- MoHfS4 (Cmmm): DFT-r2SCAN volume per atom 20.6 Å3/atom
- PdNi3 (C2/m), +2.4% uniaxial strain along [001]: PW91 magnetic moment per atom 0.59 μB/atom [observed: unstrained Ni0.75Pd0.25 (alloy, Fm-3m): saturation moment per atom 0.59 μB]